DFT results

hexagonal HfMoN₂ (space group P6̄m2) by PBE → near-Fermi-level density of states (DOS, window half-width ≈ 0.2 eV) 0.630 states/eV per atom, Fermi velocity averaged over the Fermi surface 2.812 10⁵ m/s, direction-averaged Drude plasma frequency 3.917 eV, in-plane Drude plasma frequency 4.132 eV, c-axis Drude plasma frequency 3.450 eV, ρ0λ averaged over transport directions 9.439 10⁻¹⁶ Ω m²
AgBiCl4, sheet by HSE06@PBE → calculated smallest valence-to-conduction band gap at the same k-point 3.144 eV
trigonal NbTiSe₃Te (space group P3m1), -1.5% isotropic strain within the (0001) plane by rev-vdW-DF2 → near-Fermi-level density of states (DOS, window half-width ≈ 0.2 eV) 0.806 states/eV per atom, strain energy 5.003 meV atom⁻¹, average in-plane normal stress (+ tensile, − compressive) -2.395 GPa
tetragonal CoAgAl₂ (space group P4/mmm), -1% axial strain in the [001] direction by PBEsol → net spin moment 0.1 Bohr magnetons per atom
tetragonal MoGePt (space group I4mm) by PBEsol → density ρ 13.27 g/cc, average nearest-neighbour interatomic distance 2.723 angstrom, lattice parameter a 2.805 angstrom, unit cell dimension c 11.56 angstrom
monoclinic TaW₃Ag (space group Cm) by r2SCAN → calculated Eg 0.0 eV
tetragonal CuCoAl₂ (space group P4/mmm) by SevenNet-l3i5 (machine-learned potential) (remark: doubtful: it relaxed to a cell whose proportions differ from the given one's by over 8%) → K0 152 GPa
zincblende gallium(III) phosphide (space group F4̄3m), strained +1.5% in shear between [110] and [001] by GFN1-xTB (tight binding) → strain energy 0.758 meV atom⁻¹, τ 0.734 GPa
wurtzite gallium(III) nitride by CHGNet 0.3.0+D3(BJ) (machine-learned potential) → volume 11 A^3/atom [experimental value: volume 11.52 Å³/atom (diffraction)]
monoclinic SnWS₂Se₂ (space group P2/m), pressurized to 1 GPa by rev-vdW-DF2 → longest S–X distance (X = first-shell neighbor) 2.682 angstrom, volumetric strain -2.740 %
monoclinic YLuSi₂O₇ (space group C2), +0.8% isotropic strain within the (001) plane by PET-OMAD-S (machine-learned potential) → strain energy 0.913 meV atom⁻¹, average in-plane normal stress (+ tensile, − compressive) 1.431 GPa
trigonal Nb₅TiC₃B₃ (space group P3m1), pressurized to 7.5 GPa by PBE → near-Fermi-level density of states (DOS, window half-width ≈ 0.4 eV) 0.348 states/eV per atom